{"formula": "MgLaAgIn (110) surface", "sg": "F4̄3m", "case": "10.3 Å thin film", "xc": "HSE03+SOC", "work function [eV]": 3.54}
{"formula": "ZnInAsSe", "sg": "R3m", "xc": "r²SCAN", "lattice constant a [Å]": 4.192, "lattice constant c [Å]": 20.37}
{"formula": "rock-salt CdS", "sg": "Fm3̄m", "case": "substitutional vanadium on the Cd site, V doping level: 12.5%", "xc": "HSE06", "computed gap between filled and empty levels [eV]": 0.812, "net spin moment of the cell [μB]": 3, "largest spin moment on one atom [μB]": 2.698}
{"formula": "Sc4Ru3Co", "sg": "I4/mmm", "case": "(100) surface, 4.4 Å film", "xc": "r2SCAN+rVV10", "work function [eV]": 3.69}
{"formula": "LaNi₂Al₅", "sg": "Immm", "case": "Zn_Ni, substitution level 1/8", "xc": "BLYP", "density of states within about 0.4 eV of the Fermi level [states/eV per atom]": 0.348}
{"formula": "Ir", "case": "(0001) film, about 13 Å thick, with Pt for the outermost Ir", "xc": "WC", "work function [eV]": 5.64}
{"formula": "Mg₄Au₃Ga", "sg": "P4/mmm", "xc": "PET-OMat-S (machine-learned potential)", "bulk modulus [GPa]": 70}
{"formula": "Co₄AgAl₅", "sg": "P4/mmm", "xc": "PBEsol", "bulk modulus [GPa]": 164}
{"formula": "BiI", "sg": "P-1", "xc": "r2SCAN+D3(BJ)", "lattice constant a [Å]": 4.377, "lattice constant b [Å]": 7.666, "lattice constant c [Å]": 20.28}
{"formula": "Zr₂Ni₃Sn₂", "sg": "R3m", "case": "neutral Sn_Zr (13-fold site), 28-atom supercell, elemental reference states", "xc": "HSE06", "remark": "doubtful: it includes the strain energy of another functional's geometry", "formation energy [eV]": 2.40}
{"formula": "AsSBr", "sg": "P2₁/m", "xc": "r2SCAN+D3(BJ)", "computed smallest direct gap [eV]": 1.485}
{"formula": "V₃CrMoAl", "sg": "I4/mmm", "xc": "LDA", "density of states within about 0.4 eV of the Fermi level [states/eV per atom]": 0.905}
{"formula": "FeGa₅", "sg": "I4/mcm", "case": "Al_Fe, substitution level 1/8", "xc": "r²SCAN", "lattice constant a [Å]": 6.359, "lattice constant c [Å]": 9.631, "mean distance from the doped site to its 10 nearest neighbours [Å]": 2.695, "change in volume per atom [%]": 1.693}
{"formula": "delafossite CuGaO₂", "case": "Te_Cu, Te doping level: 14.3%", "xc": "B3PW91", "computed widest gap near the Fermi level [eV]": 0.750, "computed gap between filled and empty levels [eV]": 0.000, "net spin moment of the cell [μB]": 0.994, "largest spin moment on one atom [μB]": 0.280, "experiment": "undoped CuGaO2 (R-3m): band gap = 2.55 eV (powder, optical absorption)"}
{"formula": "MnSeTe", "sg": "P3m1", "case": "nanosheet, 3-layer-thick film", "xc": "rVV10", "mean distance to the nearest neighbour [Å]": 2.583, "height between the outermost atoms [Å]": 15.03, "mean spacing of the layers [Å]": 6.016}
{"formula": "Cr₄SnSe₈", "sg": "R3̄m", "case": "neutral V_Se (site 2 of 2), 26 atoms/cell", "xc": "AM05", "net spin moment of the cell [μB]": 22.16, "largest spin moment on one atom [μB]": 3.090}
{"formula": "Ga2PAs", "case": "(110) film, about 10 Å thick", "xc": "HSE06", "electron affinity [eV]": 4.00}
{"formula": "marcasite-type RuN₂", "case": "Mo_Ru, substitution level 1/8", "xc": "HSE06", "remark": "doubtful: it includes the strain energy of another functional's geometry", "substitution energy [eV]": -0.40}
{"formula": "Mn₆Co₅Ni (001) surface", "sg": "Immm", "case": "6.0 Å thin film", "xc": "HISS", "work function [eV]": 4.05}
{"formula": "CrCo₈", "sg": "I4/mmm", "case": "Rh_Co (next to 11 Co and 1 Cr), substitution level 1/24", "xc": "PBEsol", "remark": "doubtful", "density of states within about 0.4 eV of the Fermi level [states/eV per atom]": 1.274, "spin polarisation near the Fermi level [%]": -42.68, "net spin moment of the cell [μB]": 25.24, "largest spin moment on one atom [μB]": 1.603}
{"formula": "W₂RuNi (100) surface", "sg": "I4/mmm", "case": "3.8 Å thin film", "xc": "r²SCAN", "density of states within about 0.2 eV of the Fermi level [states/eV per atom]": 1.034}
{"formula": "YMoO₃ (100) surface", "sg": "Pnma", "case": "8.8 Å thin film", "xc": "HSE12s", "remark": "not the ground state", "computed band gap [eV]": 1.32}
{"formula": "AgIn2", "sg": "Fm-3m", "case": "neutral O interstitial, 24-atom cell, Ag-rich", "xc": "SOGGA", "remark": "doubtful: it includes the strain energy of another functional's geometry", "formation energy [eV]": -0.97}
{"formula": "HfPtSi (010) surface", "sg": "P2₁/m", "case": "5.8 Å thin film", "xc": "PET-OMat-S (machine-learned potential)", "surface energy [J/m2]": 2.09}